[r2SCAN meta-GGA] ZrO2 (P4/nbm): ΔEf = -3.71 eV per atom; vs expt.: ZrO2 (baddeleyite, P21/c): formation enthalpy = -1097.5 kJ/mol (298.15 K)
[LAK] trigonal TaW₂CN₂ (No. 156), V(W)[0] defect (next to 6 N), 24-atom supercell, referenced to the pure elements (remark: doubtful: it includes the strain energy of another functional's geometry): formation energy E_f = -0.52 eV
[DFT (PBEsol)] trigonal SnSi₃C₂Ge₂ (No. 156), (112̄0) surface plane, 3.6 Å thick film: calculated energy gap = 0.94 eV
[MACE-MPA-0 (machine-learned potential)] pyrite-type plumbic oxide, Se(O) defect, site fraction 1/16: substitution energy E_sub = 2.45 eV
[PET-MAD-S 1.6 (machine-learned potential)] Ti3Al7 (P-1), neutral Al-on-Ti antisite (next to 10 Al and 2 Ti), 30-atom cell, Al-rich: formation energy E_f = -0.04 eV
[r2SCAN meta-GGA] trigonal Cs₃H₂Br (No. 164): unit-cell edge length a = 4.745 Å, c lattice constant = 11.69 Å
[WC] tetragonal RuPtNi₂ (No. 123), (110) surface plane, 5.6 Å thick film: calculated energy gap = 0.00 eV
[EAM (force field)] orthorhombic Zr₄Co (No. 72): compression modulus = 111 GPa
[PET-OMat-S+D3(BJ) (machine-learned potential)] orthorhombic MgVO₃ (No. 63): compression modulus = 113 GPa
[DFT (PBEsol)] trigonal RbMoTeO₆ (No. 149): N(E) within ~0.2 eV of EF = 0.194 states/eV per atom
[HSE06+D3] rhombohedral CaMgSbI (No. 166): mean atomic volume = 33.6 Å³ per atom
[r²SCAN+D3(BJ)-ATM] orthorhombic Ta₇Mo (No. 47), Mo(Ta)[0] defect (site 4 of 5), 32-site supercell, μ_Mo at the Mo-rich limit: formation energy E_f = -0.22 eV
[MGGAC] BaSrPbF6 (Imm2): calculated energy gap = 5.28 eV
[r2SCAN meta-GGA] orthorhombic In₅Al (No. 69): N(E) within ~0.4 eV of EF = 0.416 states/eV per atom
[DFT (PBEsol)] orthorhombic CoNi (No. 62), (001) surface plane, 9.9 Å thick film: electron work function = 4.49 eV
[SevenNet-0 (machine-learned potential)] tetrataenite (FeNi), (110) surface plane, 7.0 Å thick film: surface energy = 2.03 J m-2
[r²SCAN+rVV10] orthorhombic LaRh₂Pt₃ (No. 65): N(E) within ~0.4 eV of EF = 0.733 states/eV per atom
[r2SCAN meta-GGA] rhombohedral MnHfF₆ (No. 148), Lu(Hf) defect, site fraction 1/4 (remark: doubtful: the cells may differ in a second way, such as a distortion that only some of them made, so their differences needn't come from the stated change): unit-cell edge length a = 5.725 Å, c lattice constant = 14.14 Å, lattice volume change on a per-atom basis = -2.854 %
[HSE06 hybrid DFT] tetragonal Au₂Sn (No. 139), (100) surface plane, 13.0 Å thick film: N(E) within ~0.2 eV of EF = 0.270 states/eV per atom
[DFT (PBEsol)] triclinic InGaTe₃ (No. 1), V(Te)[0] defect (next to 2 Ga and 1 In), 30-atom supercell, referenced to the pure elements: formation energy E_f = 1.78 eV
[DFT (PBEsol)] Ag₈Zn₂Ga, (001) slab, ~12 Å thick, indexed on the ordered crystal's axes: N(E) within ~0.2 eV of EF = 0.358 states/eV per atom
[r²SCAN+D4] Ba2AuN2 (C2/c): N(E) within ~0.2 eV of EF = 0.575 states/eV per atom
[r²SCANh] rhombohedral LiSnAs (No. 166): calculated gap between the highest occupied and lowest unoccupied levels = 0.179 eV
[LAK] anatase (titanium(IV) oxide), (110) surface plane, 6.7 Å thick film: conduction band minimum below the vacuum level = 4.17 eV; vs expt.: TiO2 (anatase, I41/amd): electron affinity = 4.1 eV (conduction band minimum relative to vacuum)
[PET-OMAD-S (machine-learned potential)] cubic MgYPdAu (No. 216) (remark: without LO-TO splitting): highest-frequency Γ mode without LO–TO splitting = 225 cm-1
[r2SCAN meta-GGA] tungstenite (tungsten(IV) sulfide) (No. 194): calculated largest energy gap near the Fermi level = 1.119 eV, calculated gap between the highest occupied and lowest unoccupied levels = 1.119 eV; vs expt.: band gap = 1.35 eV (2H)
[r2SCAN meta-GGA] CrAsTe (P213) (remark: doubtful: it includes the strain energy of another functional's geometry): ΔEf = -0.33 eV per atom
[DFT (PBEsol)] orthorhombic Ti₅VC₃ (No. 65), v(Ti)[0] defect (site 3 of 4), 36-atom supercell, referenced to the pure elements: formation energy E_f = 5.05 eV
[DFT (PBEsol)] monoclinic La₃IrPt₂ (No. 12), (100) surface plane, 20.6 Å thick film: surface energy = 1.11 J m-2
[DFT (PBEsol)] Pt2PdIn4, (10-11) film, about 7 Å thick (on the ordered crystal's own axes), with Mg for the outermost In: mean nearest-neighbour distance = 2.646 Å, thickness t measured between outermost atomic centres = 5.133 Å, substituent–host nearest-neighbor distance in the film = 2.632 Å
[MACE-MPA-0 (machine-learned potential)] Ca2IrPd3Ga4 (C222), Sn substituting for Ga (site 1 of 3), 1 in 12: substitution energy E_sub = 0.24 eV
[r2SCAN meta-GGA] chalcopyrite cadmium tin diarsenide (No. 122), Mo(Sn) defect, site fraction 1/8: substitution energy E_sub = 1.46 eV